Calculated properties

Ti2AgCu (space group No. 99)
functional: PBEsol
density of states within about 0.4 eV of the Fermi level: 0.603 states/eV per atom

GaAlP2 (space group No. 115), neutral interstitial P, 32-atom cell
functional: PBEsol
largest spin moment on one atom: 0.127 μB

CaBe2As2 (space group P-3m1), (11-20) surface, 3.9 Å film
functional: r2SCAN
electron affinity: 2.31 eV

(11-20) Ga2CO surface (space group No. 156), 10.0 Å film
functional: PBE+D3(BJ)
remark: doubtful: it includes the strain energy of another functional's geometry
surface energy: 1.32 J/m²

(110) lanthanum hexaboride surface (space group No. 221), 11.8 Å film
functional: PBE
work function: 4.90 eV
lab value: work function = 2.5 eV (single crystal, (110) face)

K2TaNbO6 (space group No. 123)
functional: GW (G0W0 from PBE)
calculated band gap: 2.85 eV
lab value: KTa0.5Nb0.5O3 (alloy): band gap = 3.6 eV

AlTaO4 (space group Cmmm)
functional: PBE
volume: 10.6 Å³ per atom
lab value: AlTaO4 (C2/m): volume = 11.73 Å³/atom (diffraction)

(101) copper monoxide surface (space group No. 131), 7.6 Å film
functional: r2SCAN
remark: doubtful: it includes the strain energy of another functional's geometry
surface energy: 0.82 J/m²

TiSiC2 (space group P63mc), (10-10) surface, 5.6 Å film
functional: LDA
remark: doubtful: it includes the strain energy of another functional's geometry
surface energy: 2.22 J/m²

Pb4HfZrSn2O12 (space group Amm2)
functional: PBEsol
energy of formation: -2.05 eV per atom

Li8PNH2 (space group I-4)
functional: PBEsol
energy of formation: -0.46 eV per atom

GaSbTe3 (space group No. 160), atomically thin sheet, 2 layers
functional: LDA
remark: doubtful
work function: 4.81 eV

(10-10) NiAs-type chromium monoantimonide surface, 10.4 Å film
functional: LDA
density of states within about 0.2 eV of the Fermi level: 0.465 states/eV per atom
spin polarisation near the Fermi level: 49.61 %
largest spin moment on one atom: 3.502 μB

Al6AsP3Sb2 (space group No. 5)
functional: PBEsol
shear modulus (Hill average): 37.18 GPa
Young's modulus (Hill average): 94.99 GPa
highest zone-centre vibration of the computed cell: 405.7 cm⁻¹
energy of mixing from Al3As2Sb and Al3P2Sb in the I-4m2 structure: 1.382 meV/atom
Poisson's ratio (Hill average): 0.277
Vickers hardness (empirical estimate): 5.614 GPa

CoCuAl2 (space group No. 123)
functional: PET-OMat-S (machine-learned potential)
energy of formation: -0.41 eV per atom

Cd3SeTe2 (space group I-4m2), (100) surface, 9.0 Å film
functional: PBE+D3(BJ)
remark: doubtful: it includes the strain energy of another functional's geometry
surface energy: 0.38 J/m²